[r2SCAN] Sc4SnGeC2 (P-6m2), Sn-119 Mossbauer data: tin isomer shift referenced to SnO2 or CaSnO3 = 2.24 mm/s, quadrupole splitting (QS) at the Sn site = 3.15 mm/s, principal EFG component Vzz at the Sn site = -37.9 ×10²¹ V/m², electric field gradient asymmetry η at the tin nucleus = 0.00
[r2SCAN with spin–orbit coupling] WMoSe4 (P-6m2): valence-band spin splitting = 0.00 meV, energy separation of the spin-split conduction bands = 76 meV
[r2SCAN] Ba4Ag3Zn (Pmm2): incompressibility = 22 GPa
[r2SCAN] BaSc(AsO4)2 (C2/m): electron DOS effective mass = 2.4 m0, effective density of states in the conduction band at 300 K = 9.3e+19 cm^-3, energy of the next same-spin conduction band above the lowest conduction band = 3.79 eV, opposite-spin CB edge relative to the overall CB minimum = 3.33 eV, effective mass of holes = 2.5 m0, density-of-states mass md* for holes = 3.4 m0
[r2SCAN] LaMgZnGa2 (I-4m2): lanthanum 5d density of states at the Fermi energy per eV per lanthanum atom = 0.55, lanthanum 4f density of states at the Fermi energy per eV per lanthanum atom = 0.066, zinc 3d density of states at the Fermi energy per eV per zinc atom = 0.008, gallium 4s density of states at the Fermi energy per eV per gallium atom = 0.015, gallium 4p density of states at the Fermi energy per eV per gallium atom = 0.29
[r2SCAN+U] Ag2MnHCl6 (Pnnm): magnetic moment per atom = 0.40 Bohr magnetons per atom
[r2SCAN] CaPd6Bi (P4/mmm): calcium 3d density of states at the Fermi energy per eV per calcium atom = 0.089, palladium 4d density of states at the Fermi energy per eV per palladium atom = 0.15, bismuth 6s density of states at the Fermi energy per eV per bismuth atom = 0.018, bismuth 6p density of states at the Fermi energy per eV per bismuth atom = 0.30
[r2SCAN+rVV10] Ce2(C3H2O6)3·6H2O (R32): volume per atom = 10.7 A^3/atom
[r2SCAN] BaPt2Si2 (C2/c): reflectivity at 450 nm = 41 %, reflectivity at 550 nm = 44 %, reflectivity at 633 nm = 47 %, reflectivity at 650 nm = 47 %
[r2SCAN] Mg14ZrGa (Amm2): optical dielectric constant (real part, 633 nm) = -24, absorptive part ε2 of the complex permittivity for 633 nm light = 20
[r2SCAN+rVV10] C12H28N4O2P2 (P-1): nearest-neighbour C–H distance = 1.08 Å, C–C nearest-neighbor distance = 1.34 Å, nearest-neighbour C–N distance = 1.45 Å, nearest-neighbour P–O distance = 1.49 Å
[r2SCAN+rVV10] Rb3Pb2PuS6 (C2/m): n(Pu 5f) per atom summed over filled states = 5.0, band center ε_5f − E_VBM of occupied Pu states = -1.71 eV, n(S 3p) per atom summed over filled states = 4.7, band center ε_3p − E_VBM of occupied S states = -2.01 eV
[r2SCAN] Hf2V2C3 (C2/m): density of states at the Fermi level = 0.37 per eV per atom
[r2SCAN+U] VSbF5 (C2/c): magnetic moment per atom = 0.00 Bohr magnetons per atom
[r2SCAN] LaRh5Sb2 (Immm): volume per atom = 18.7 A^3/atom
[r2SCAN+rVV10 shifted to the HSE06 gap] FrAgPuSe3 (Cmcm): long-wavelength refractive index = 2.79, electronic dielectric constant = 7.76, refractive index at 589 nm = 2.26, zero-frequency electronic birefringence Δn(0) = 0.686, optical birefringence at 589 nm = 0.796, lowest photon energy with direct absorption coefficient α_dir ≥ 1 μm⁻¹ = 1.30 eV
[r2SCAN] MgAg2Ga3 (Cmmm): principal EFG component Vzz at the Mg site = -0.77 ×10²¹ V/m², electric field gradient asymmetry η at the magnesium nucleus = 0.41, abs(CQ) for Mg = 3.73 MHz, maximum magnesium nuclear quadrupole resonance (NQR) frequency = 1.08 MHz, principal EFG component Vzz at the Ag site = 4.10 ×10²¹ V/m², electric field gradient asymmetry η at the silver nucleus = 0.58
[r2SCAN] Mg5In4 (I4/mmm): incompressibility = 46 GPa
[r2SCAN] Y2MgZn (P4/mmm): G-modulus = 27.4 GPa, tensile modulus = 69.6 GPa, negative ratio of transverse to axial strain = 0.27, theoretical density = 4.41 g/cm^3, bulk modulus = 50.5 GPa, elastic anisotropy (universal index) = 2.6
[r2SCAN] V3SiC (Cmcm): optical dielectric constant (real part, 633 nm) = -1.8, absorptive part ε2 of the complex permittivity for 633 nm light = 22
[r2SCAN+rVV10] Ba2FeSbS5 (Pnma): n(Ba 5p) per atom summed over filled states = 6.0, band center ε_5p − E_VBM of occupied Ba states = -12.30 eV, n(Fe 3d) per atom summed over filled states = 6.2, band center ε_3d − E_VBM of occupied Fe states = -3.72 eV, n(Sb 5s) per atom summed over filled states = 1.8, band center ε_5s − E_VBM of occupied Sb states = -8.18 eV
[HSE06] SrS2 (strontium disulfide) (C2/c): theoretical smallest direct band-gap energy Eg,dir = 2.51 eV, theoretical band gap including spin-orbit coupling = 2.48 eV; vs measured: SrS2 (C2/c): band gap 2.47 eV (nanostructure, diffuse reflectance)
[r2SCAN] Al2AmSi2O8 (P-3c1): local magnetic moment on Am = 6.46 μB
[r2SCAN] Er2Sn2O7 (Fd-3m): principal EFG component Vzz at the Sn site = 10.5 ×10²¹ V/m², electric field gradient asymmetry η at the tin nucleus = 0.00
[r2SCAN+U] inverse spinel copper cobaltite (Imma): theoretical band gap = 0.00 eV; vs measured: CuCo2O4 (spinel, Fd-3m): optical gap 1.38 eV (powder, direct transition, 32 nm crystallites, diffuse reflectance)
[HSE06] Cs2NaAcI6 (Fm-3m): theoretical band gap = 4.65 eV
[r2SCAN] Cs2Zn2Si8O19 (C2): ⟨q_Bader⟩(Cs) = 0.88 e, ⟨q_Bader⟩(Zn) = 1.36 e, ⟨q_Bader⟩(Si) = 3.35 e, ⟨q_Bader⟩(O) = -1.65 e
[r2SCAN+rVV10] AgTa4Te8 (R-3m): density of states at the Fermi level with spin-orbit coupling = 0.58 per eV per atom
[r2SCAN+rVV10] CdSb2F12 (P-1): enthalpy of formation = -2.52 eV atom⁻¹
[r2SCAN] Zr3MnRu4 (P4/mmm): logarithmic volume derivative of the magnetic moment = 0.61, bulk modulus = 187 GPa
[r2SCAN] Y(CH3ON)2(HCO2)3 (C2): n(C 2p) per atom summed over filled states = 2.0, band center ε_2p − E_VBM of occupied C states = -5.59 eV, n(O 2p) per atom summed over filled states = 4.7, band center ε_2p − E_VBM of occupied O states = -2.73 eV
[r2SCAN] Zr6In5Ga (Immm): density of states at the Fermi level = 0.55 per eV per atom